Simulation summary

At the DFT-PBE level, Ti2FeCo2Ga [Cmcm] shows a computed band gap E_g of 0.00 eV.
At the DFT-PBE level, SrSnS3 [Pnma] shows a computed band gap E_g of 0.74 eV.
According to DFT-HSE06, a sheet of ScCl3 [R-3] (3 layers) has a computed band gap E_g of 5.34 eV.
According to DFT-r2SCAN, CaMgSnPBr3 [Pmmm] has a computed band gap E_g of 0.00 eV.
At the rev-vdW-DF2 level, an ultrathin sheet of t-barium tin tetrafluoride (2 ML) shows a computed band gap E_g of 3.46 eV.
At the HSE06@PBE level, the (10-10) surface of wurtzite CdTe [P63mc] (15.9 Å film) shows a computed band gap E_g of 1.85 eV. Measurements on CdTe (P63mc) find a band gap of 1.47 eV (film, UV-Vis absorption).
At the DFT (LDA) level, SnSi2(11-20) surface [P-3m1] (8.3-Å-thick slab passivated with hydrogen) shows a computed band gap E_g of 1.16 eV.
According to DFT-HSE06, GeSi3 [Cmcm] has a computed band gap E_g of 1.10 eV.
According to HSE06@PBE, the (11-20) surface of NaBiTe2 [R-3m] (9.0 Å film) has a computed band gap E_g of 1.75 eV.
At the DFT-r2SCAN level, MgZn2O3 [P31m] shows a computed band gap E_g of 2.02 eV. Experimentally, MgZn2O3 (alloy, P63mc) has a band gap of 3.99 eV (film, optical transmission).
At the HSE06@PBE level, InGaPAs [Pm] shows a computed band gap E_g of 1.18 eV.
At the AM05 level, WAs(110) surface [I41md] (t_film = 3.5 Å) shows a computed band gap E_g of 0.00 eV.